orthorhombic Pt3Cd3In2 [#25], -1.5% uniaxial strain along [010]; MACE-MPA-0 (machine-learned potential); volume 18.8 Å³ per atom
zinc-blende Si0.5Ge0.5, +2% uniaxial strain along [111]; optB86b-vdW; volume 21.9 Å³ per atom
monoclinic ordered Si2.5Ge0.5Sb4 [#6], +1% uniaxial strain along [100]; MACE-MPA-0 (machine-learned potential); volume 32.6 Å³ per atom
cubic PbGe [#216]; LDA; volume 30.4 Å³ per atom
hexagonal TiMoRu6 [#187], -1.6% biaxial strain in the (11-20) plane; PET-MAD-S 1.6 (machine-learned potential); volume 13.8 Å³ per atom
Li3SbS4 [I-43m]; r2SCAN; volume 20.0 Å³ per atom
YAl4BN6 [P3m1], at 6 GPa; PET-OMat-S (machine-learned potential); volume 10.7 Å³ per atom
tetragonal cesium tetrafluoroaluminate [#119]; SevenNet-l3i5 (machine-learned potential); volume 20.9 Å³ per atom; vs experimental value: CsAlF4 (P-62m): volume 16.12 Å³/atom (diffraction)
orthorhombic MoCr2Si6 [#21]; PET-OMat-S (machine-learned potential); volume 12.5 Å³ per atom
wurtzite GaN [P63mc]; vdW-DF2; volume 12.6 Å³ per atom; vs experimental value: volume 11.52 Å³/atom (diffraction)
tetragonal Pb2ZrNbO6 [#123]; LDA; volume 13.5 Å³ per atom
trigonal WSSe [#164]; LDA; volume 18.6 Å³ per atom